Computed values

Experiment gives Zn (P63/mmc) a = 2.664, c = 4.945 Å (hcp, 298 K). GGA-PBEsol predicts that hcp Zn has a lattice parameter along the a axis of 2.615 angstrom and a c-axis length of 4.769 angstrom.
r2SCANh gives monoclinic SrGa$_2$O$_4$ (P2$_1$/c, No. 14) a lattice parameter along the a axis of 8.371 angstrom, a lattice parameter b of 8.973 angstrom, a c-axis length of 10.666 angstrom and a ∠(a, c) of 94.01 degrees.
As measured, Sr2Co2O5 (Ima2) has a = 15.778, b = 5.574, c = 5.47 Å (diffraction, on the paper's own axes). GGA-PBEsol predicts that brownmillerite Sr$_2$Co$_2$O$_5$ (Ima2, No. 46) has a lattice parameter along the a axis of 15.774 angstrom, a lattice parameter b of 5.380 angstrom and a c-axis length of 5.342 angstrom.
When Fe2(SeO3)3 (P63/m) is measured, a = 7.872, c = 7.326 Å (293 K, diffraction). HSE gives hexagonal Fe$_2$(SeO$_3$)$_3$ (P6$_3$/m, No. 176) a lattice parameter along the a axis of 8.045 angstrom and a c-axis length of 7.375 angstrom.
DFT-LDA predicts that AlBr3 (P21/c) has a lattice parameter along the a axis of 7.118 angstrom, a lattice parameter b of 6.751 angstrom, a c-axis length of 9.774 angstrom and a ∠(a, c) of 95.84 degrees.
Measurements on BiCu3S3 (P212121) find a = 6.706 Å (300 K, powder XRD, on the paper's own axes). SCAN gives orthorhombic BiCu$_3$S$_3$ (P2$_1$2$_1$2$_1$, No. 19) a lattice parameter along the a axis of 6.735 angstrom, a lattice parameter b of 7.516 angstrom and a c-axis length of 10.475 angstrom.
Measurements on ScAl3 (Pm-3m) find a = 4.103 Å (L12 ordered cubic, 300 K). rVV10 gives L12 ScAl3 (Pm-3m) a lattice parameter along the a axis of 4.097 angstrom.
As measured, Co2MnSn (Fm-3m) has a = 5.984 Å (L2_1 Heusler). PBE0 predicts that Heusler Co$_2$MnSn has a lattice parameter along the a axis of 6.154 angstrom.
Measurements on RbSb (P212121) find a = 7.315, b = 7.197, c = 12.815 Å (on the paper's own axes). r²SCAN gives orthorhombic RbSb (P2$_1$2$_1$2$_1$, No. 19) a lattice parameter along the a axis of 7.272 angstrom, a lattice parameter b of 7.431 angstrom and a c-axis length of 12.951 angstrom.
Experimentally, Li2ZnSnSe4 (Pc) has a = 6.685, b = 7.03 Å (single crystal, 296 K, single-crystal X-ray diffraction, on the paper's own axes). PBE+D3 gives wurtz-kesterite Li$_2$ZnSnSe$_4$ a lattice parameter along the a axis of 6.674 angstrom, a lattice parameter b of 7.009 angstrom, a c-axis length of 10.596 angstrom and a ∠(a, c) of 128.95 degrees.
Experimentally, NaBrO3 (P213) has a = 6.72 Å (G0_1 (NaClO3 type), diffraction). HSE predicts that sodium bromate (NaBrO3) (P213) has a lattice parameter along the a axis of 6.742 angstrom.
Experimentally, ScAl2 (Fd-3m) has a = 7.579 Å (MgCu2 type). AM05 predicts that C15 ScAl$_2$ (Fd-3m, No. 227) has a lattice parameter along the a axis of 7.529 angstrom.
In the lab, Nb3Br8 (R-3m) shows a = 7.08, c = 38.975 Å (β). r2SCAN+rVV10 predicts that Nb3Br8 (R-3m) has a lattice parameter along the a axis of 7.087 angstrom and a c-axis length of 39.099 angstrom.
In experiments on Zr2Ag (I4/mmm), a = 3.246, c = 12.004 Å (diffraction). BLYP predicts that Zr2Ag (I4/mmm) has a lattice parameter along the a axis of 3.303 angstrom and a c-axis length of 12.328 angstrom.
As measured, CsB3O5 (P212121) has a = 6.213, b = 8.521, c = 9.17 Å (diffraction, on the paper's own axes). r²SCAN gives orthorhombic CsB$_3$O$_5$ (P2$_1$2$_1$2$_1$, No. 19) a lattice parameter along the a axis of 6.237 angstrom, a lattice parameter b of 8.533 angstrom and a c-axis length of 9.255 angstrom.
Measurements on NbC (Fm-3m) find a = 4.471 Å (before irradiation). r2SCANh gives rock-salt NbC (Fm-3m, No. 225) a lattice parameter along the a axis of 4.470 angstrom.